{"compound": "zinc-blende InSb", "space_group": "F-43m", "system": "+3% biaxial strain in the (001) plane, other dimensions held", "method": "PET-OMat-S (machine-learned potential)", "remark": "without LO-TO splitting", "highest zone-center phonon frequency [cm⁻¹]": 148, "lab value": "unstrained InSb (zincblende, F-43m): highest zone-centre phonon 179.6 cm⁻¹ (300 K, polarized micro-Raman)"}
{"compound": "HgMg5O6", "space_group": "C2/m", "method": "PBE0@PBE", "computed smallest direct gap [eV]": 4.185}